Calculated properties

We ran r2SCAN on K3Au12Si4 in R3m, rhombohedral and found that its volume is 25.8 Å³/atom. When BiIrSe in Pca21, orthorhombic is calculated with r2SCAN+rVV10, the volume is 21.1 Å³/atom. We ran r2SCAN+rVV10 on BiSb2I2 in C2/m, monoclinic and found that its volume is 38.4 Å³/atom. When Tl2ZnSe4 in I-4, tetragonal is calculated with r2SCAN, the volume is 28.4 Å³/atom. When Ca3O(OH)4 in P-3m1, trigonal is calculated with r2SCAN+rVV10, the volume is 11.2 Å³/atom. When Hf5GaSb2 in I4/mcm is calculated with PBE, the volume is 20.9 Å³/atom. When Ni2O3 in C2/m, monoclinic is calculated with r2SCAN+U, the volume is 9.4 Å³/atom. When Fe(OH)2F in Cc, monoclinic is calculated with r2SCAN, the volume is 8.7 Å³/atom. When VO in Cm, monoclinic is calculated with r2SCAN+U, the volume is 10.1 Å³/atom. Experimentally, VO (Fm-3m) has a volume of 8.57 Å³/atom (diffraction). We ran PBE on scheelite LaNbO4 and found that its volume is 14.4 Å³/atom. When LaNbO4 (C2/c) is measured, the volume is 13.85 Å³/atom (diffraction). We ran PBE on Th3Si5 in P-62m, hexagonal and found that its volume is 21.6 Å³/atom. When CuZnBS3 in C2221, orthorhombic is calculated with HSEsol, the volume is 15.5 Å³/atom. When NiFe2TiO6 in R3, rhombohedral is calculated with r2SCAN+U, the volume is 10.1 Å³/atom. We ran r2SCAN+U on CrV2O6 in P42/mnm and found that its volume is 9.8 Å³/atom. We ran r2SCAN on Li10CrSi3O14 in P1, triclinic and found that its volume is 10.0 Å³/atom. When CuFeO3 in R-3, rhombohedral is calculated with r2SCAN+U, the volume is 9.8 Å³/atom.